Calculated properties

## cinnabar-type HgSe (space group P3221)
PET-OMat-S+D3(BJ) (machine-learned potential) results
average volume per atom: 25.9 Å^3/atom
observed: HgSe (F-43m): volume 28.15 Å³/atom (diffraction)

## HfTeHBr (space group Cm, monoclinic)
r2SCAN+rVV10 results
average volume per atom: 20.8 Å^3/atom

## Ta5Au (space group C2/m)
PET-OMat-S (machine-learned potential) results
average volume per atom: 18.1 Å^3/atom

## MgLa2 (space group Cmcm, orthorhombic)
HSE06 hybrid DFT results
average volume per atom: 34.4 Å^3/atom

## MnP-type PdSi (space group Pnma), -2% biaxial strain in the (001) plane
TM results
average volume per atom: 14.2 Å^3/atom
observed: unstrained PdSi (Pnma): volume 14.51 Å³/atom (diffraction)

## SrAuP (space group Cmc21)
DFT (PBEsol) results
average volume per atom: 23.8 Å^3/atom

## TiAg (space group P-3m1, trigonal), superlattice with 2/2 periodicity
DFT-LDA results
average volume per atom: 16.1 Å^3/atom
observed: TiAg (P4/mmm): volume 17.17 Å³/atom (diffraction)

## C2S (Ca2SiO4) (space group Pbam, orthorhombic)
AM05 results
average volume per atom: 11.1 Å^3/atom
observed: Ca2SiO4 (P21/c): volume 14.02 Å³/atom (298 K, diffraction)

## Sc2RuAg2 (space group I4/mmm)
HSE06 hybrid DFT results
average volume per atom: 17.9 Å^3/atom

## CaCu5-type SrPt5, (10-10) plane strained biaxially by -2.4%
DFT (PBEsol) results
average volume per atom: 17.9 Å^3/atom
observed: unstrained SrPt5 (P6/mmm): volume 18.35 Å³/atom (diffraction)

## InB3N4 (space group P-43m, cubic), (111) plane strained biaxially by +1%
GFN1-xTB (tight binding) results
average volume per atom: 8.3 Å^3/atom

## YHSe2 (space group Pmn21)
vdW-DF3-opt1 results
average volume per atom: 23.4 Å^3/atom

## brookite titania
GFN1-xTB (tight binding) results
average volume per atom: 9.6 Å^3/atom
observed: volume 10.72 Å³/atom (diffraction)

## W2TaSi6 (space group Fmmm, orthorhombic)
r2SCAN+SOC results
average volume per atom: 13.7 Å^3/atom

## Hf2AlC (space group R3m, rhombohedral)
HSE06 hybrid DFT results
average volume per atom: 16.6 Å^3/atom

## rock salt calcia
DFT (PBEsol) results
average volume per atom: 13.6 Å^3/atom
observed: volume 13.92 Å³/atom (298 K, diffraction)

## HfIrCu (space group Cmcm, orthorhombic), (010) plane strained biaxially by -2.25%
r2SCAN+rVV10 results
average volume per atom: 15.6 Å^3/atom

## Fe2Pd3Ni (space group C2/m, monoclinic)
EAM (force field) results
average volume per atom: 13.3 Å^3/atom

## Bi2Pd (space group Fm-3m, cubic)
DFT (PBEsol) results
average volume per atom: 25.6 Å^3/atom
observed: Bi2Pd (I4/mmm): volume 24.46 Å³/atom (diffraction)

## HfTi4S4Se6 (space group P3m1, trigonal)
rVV10 results
average volume per atom: 21.9 Å^3/atom

## Mg2NbPb (space group C2/m, monoclinic)
DFT-LDA results
average volume per atom: 19.6 Å^3/atom

## In4Sn2SeS (space group I-4, tetragonal)
r2SCAN meta-GGA results
average volume per atom: 32.1 Å^3/atom

## Al5N2P3 (space group R3m, rhombohedral), -0.8% axial strain in the [11-20] direction
HSE06 hybrid DFT results
average volume per atom: 16.0 Å^3/atom

## palladium monogermanide (PdGe) (space group P4/nmm, tetragonal)
MACE-MPA-0 (machine-learned potential) results
average volume per atom: 16.0 Å^3/atom
observed: PdGe (Pnma): volume 15.75 Å³/atom (diffraction)